ZnAs2 (P-3m1); r²SCAN; formation energy from the elements: 0.1 eV atom⁻¹; vs observed: ZnAs2 (P21/c): formation enthalpy -0.2543 eV/atom (emf of a molten-salt cell)
PbFI, two-dimensional (2D) nanosheet, uniaxially strained in-plane by +2%, normal to a shortest lattice vector; HSE (remark: without LO-TO splitting); top zone-centre optical mode: 328 cm⁻¹
MAX-phase Zr₂InN, under biaxial strain of +1.6% in the (0001) plane; HISS (remark: doubtful); strain energy per atom: 8.095 meV per atom
orthorhombic LiSb₃O₄Br₂ (Amm2), under biaxial strain of +1% in the (100) plane; r²SCAN; reciprocal of the direction-averaged inverse hole effective mass: 0.960 mₑ; strain energy per atom: 1.383 meV per atom; avg. in-plane stress (+ = tension): 1.218 GPa
ZrSnSe2S2 (P-4); r²SCAN; reciprocal of the direction-averaged inverse hole effective mass: 1.501 mₑ
CuWO3F2 (P21/m), at 4 GPa; r²SCAN; max. atomic spin moment m_s: 0.742 μB
chalcopyrite BeCN₂; MACE-MPA-0 (machine-learned potential); formation energy from the elements: -0.5 eV atom⁻¹
SrMoSe4 (I41/amd); optB88-vdW; effective mass of electrons: 0.46 mₑ
ramsdellite-type titanium(IV) oxide, -1.2% [001] uniaxial strain; GFN1-xTB (tight binding); V/N: 10 Å^3/atom; vs observed: unstrained TiO2 (Pnma): volume 11.43 Å³/atom (diffraction)
monoclinic Cd₅Al₂ (C2/c); AM05 (remark: doubtful: it includes the strain energy of another functional's geometry); formation energy from the elements: 0.1 eV atom⁻¹
tetragonal MnCo₂Ni₉ (I4/mmm), I4/mmm atomic arrangement with 67% mixed pairs; r²SCAN; V/N: 11 Å^3/atom
tetragonal Ba₂TaO₄ (I4/mmm), +1.6% [001] uniaxial strain; r²SCAN; a: 4.082 angstrom; lattice parameter c: 13.59 angstrom; calculated density: 7.619 g/cm³; avg. NN distance r_NN: 2.239 angstrom; shortest Ta–neighbor distance in the first coordination shell: 2.033 angstrom; longest Ta–X distance (X = first-shell neighbor): 2.041 angstrom